Calculated properties

Crystal & Symmetry & Case & Theory & Remark & Result & experiment \\
\hline
body-centered tetragonal indium metal (101) surface & - & d$_{slab}$ = 12.9 Å & MS2 & - & work function 3.84 eV & In (I4/mmm): work function 4.12 eV \\
CoRh (001) surface & C2/m & d$_{slab}$ = 3.9 Å & GGA-PBEsol & - & surface energy 2.61 J/m² & - \\
PtCoFe$_{2}$ (010) surface & Immm & d$_{slab}$ = 6.4 Å & r²SCAN & doubtful: it includes the strain energy of another functional's geometry & surface energy 2.10 J/m² & - \\
TiCaO$_{2}$Te (11$\bar{2}$0) surface & P3m1 & d$_{slab}$ = 5.5 Å & GGA-PBE & - & surface energy 0.31 J/m² & - \\
Na3AgIn2 & Fd-3m & - & rev-vdW-DF2 & - & density of states within about 0.4 eV of the Fermi level 0.343 states/eV per atom & - \\
Sn$_{2}$Pb$_{3}$Se$_{5}$ & C2/m & - & GGA-PBEsol & - & volume 27.6 Å³ per atom & - \\
Ti2SiGe & C2/m & (100) surface, 8.7 Å film & WC & - & density of states within about 0.2 eV of the Fermi level 0.751 states/eV per atom & - \\
K2MgZnF6 & Fm-3m & - & PBE+D3(BJ) & - & mean electronic relative permittivity 2.185; long-wavelength refractive index (mean over directions) 1.478; birefringence (extraordinary less ordinary index) 0.000 & - \\
NbSbO5 & Cmc21 & - & RPBE & doubtful & hole mass (harmonic mean over directions) 2.666 m_e & - \\
Pt$_{3}$V & Pm$\bar{3}$m & neutral H in an interstitial position (H$_{\mathrm{i}}$), 32-atom host supercell & GGA-PBEsol & - & density of states within about 0.4 eV of the Fermi level 1.016 states/eV per atom; spin polarisation near the Fermi level 68.69 %; net spin moment of the cell 10.6 μB; largest spin moment on one atom 1.547 μB & - \\
Ga$_{4}$Al$_{2}$Se$_{3}$S$_{3}$ & - & isolated sheet & RPBE & doubtful & electron effective mass 0.53 electron masses & - \\
In$_{2}$TlNaC$_{2}$ & P$\bar{6}$m2 & Zn on the Tl site (Zn$_{\mathrm{Tl}}$), sublattice concentration 1/4 & optB88-vdW & - & density of states within about 0.4 eV of the Fermi level 0.278 states/eV per atom & - \\
In$_{4}$Se$_{3}$S & Cm & isolated sheet, 1 layer thick & LDA & - & electron effective mass 0.19 electron masses & - \\
CdPbSSe (11$\bar{2}$0) surface & R3m & d$_{slab}$ = 6.1 Å & LDA & - & electron affinity 3.83 eV & - \\
ZnMgSSe & P3m1 & Cl on the S site (Cl$_{\mathrm{S}}$) (next to 4 Zn), sublattice concentration 1/12 & PET-OMat-S (machine-learned potential) & - & substitution energy 0.32 eV & - \\
Sc4AlN5 & C2/m & - & PET-OMAD-S (machine-learned potential) & - & volume 10.6 Å³ per atom & - \\
barium diiodide & P31m & neutral vacancy on the I sublattice (V$_{\mathrm{I}}$) (4-fold site), 27-atom host supercell & GGA-PBEsol & - & net spin moment of the cell 1.002 μB; largest spin moment on one atom 0.027 μB & - \\
AlIn$_{2}$As$_{3}$ (100) surface & I$\bar{4}$m2 & d$_{slab}$ = 10.5 Å & r²SCAN & - & ionization energy 5.20 eV & - \\
CdI2-type hafnium(IV) selenide & - & isolated sheet, 4-layer & HSE06@PBE & - & calculated smallest direct gap 2.330 eV & bulk HfSe2 (1T, P-3m1): smallest direct gap 2.02 eV (reflectivity) \\
SnSb$_{2}$Se$_{2}$Te$_{2}$ & - & isolated sheet & GLLB-SC & - & calculated band gap 0.73 eV & - \\
Sb$_{4}$SSe$_{2}$Te$_{3}$ & - & neutral Te antisite on the Se site (Te$_{\mathrm{Se}}$) (6-fold site) in a sheet, 20-atom host supercell & GGA-PBEsol & doubtful & ionization energy 4.87 eV & - \\
GeSi$_{3}$O$_{8}$ & P$\bar{4}$ & N on the O site (N$_{\mathrm{O}}$) (next to 2 Si), sublattice concentration 1/16 & LDA & - & net spin moment of the cell 1 μB; largest spin moment on one atom 0.291 μB & - \\
AuScGe & F$\bar{4}$3m & - & r²SCAN & doubtful: it includes the strain energy of another functional's geometry & formation energy -0.78 eV per atom & - \\
Al$_{4}$RuOs (110) surface & C2/m & d$_{slab}$ = 8.8 Å & GGA-PBEsol & - & mean distance to the nearest neighbour 2.540 Å; distance between the film's outermost nuclei 7.807 Å; shortest distance between two atoms 2.505 Å & - \\